* trigonal Y$_{2}$ScN$_{3}$ (P$\bar{3}$m1): DFT-r2SCAN bulk modulus 181 GPa
* hexagonal CuNb$_{4}$Te$_{2}$Se$_{6}$ (P6$_{3}$mc): DFT-r2SCAN bulk modulus 49 GPa
* orthorhombic Zr$_{2}$ON$_{2}$ (Ibca): DFT-r2SCAN bulk modulus 216 GPa
* Cd3MnTe4 (Pmm2): r²SCAN+rVV10 bulk modulus 43 GPa
* BIBO (bismuth triborate): DFT-r2SCAN bulk modulus 52 GPa; vs experimental value: bulk modulus 38 GPa (high-pressure powder XRD)
* tetragonal Cd$_{11}$Zn$_{4}$ZrTe$_{16}$ (I$\bar{4}$2m): r²SCAN+rVV10 bulk modulus 44 GPa
* hexagonal ZrBeSi (P6$_{3}$/mmc): DFT-PBEsol bulk modulus 147 GPa
* cubic aluminum nitride (F$\bar{4}$3m): r²SCAN+rVV10 bulk modulus 212 GPa; vs experimental value: AlN (wurtzite, P63mc): bulk modulus 202 GPa
* DyPt2Si2 (P4/nmm): DFT-r2SCAN bulk modulus 170 GPa
* tetragonal BeZnSn$_{2}$As$_{4}$ (I$\bar{4}$): DFT-r2SCAN bulk modulus 65 GPa
* Nd3Ni6Ga2 (Im-3m): DFT-r2SCAN bulk modulus 98 GPa
* hexagonal Hf$_{6}$Zr$_{3}$N (P6$_{3}$/mcm): DFT-r2SCAN bulk modulus 117 GPa
* W3I7 (C2/c): DFT-r2SCAN bulk modulus 7 GPa
* hexagonal ScZr$_{11}$ (P6/mmm): DFT-r2SCAN bulk modulus 86 GPa
* monoclinic TlSbP$_{2}$Se$_{6}$ (P2$_{1}$): r²SCAN+rVV10 bulk modulus 21 GPa
* YMnW2O8 (Pc): r²SCAN+U bulk modulus 127 GPa
* Al7C3N3 (P63mc): DFT-r2SCAN bulk modulus 184 GPa
* rhombohedral Fe$_{2}$Cu$_{2}$Ga (R$\bar{3}$m): DFT-r2SCAN bulk modulus 152 GPa
* monoclinic Sc$_{6}$AsS$_{5}$ (C2/m): DFT-r2SCAN bulk modulus 103 GPa
* orthorhombic Sc$_{4}$Sb$_{3}$Te (Cmmm): r²SCAN+rVV10 bulk modulus 72 GPa
* orthorhombic Lu$_{2}$TiO$_{5}$ (Pnma): DFT-r2SCAN bulk modulus 156 GPa
* dmitryivanovite (monocalcium aluminate): DFT-r2SCAN bulk modulus 90 GPa
* monoclinic Li$_{5}$AlSi$_{2}$O$_{8}$ (C2): r²SCAN+rVV10 bulk modulus 85 GPa
* L21 ScNi$_{2}$Al: DFT-r2SCAN bulk modulus 145 GPa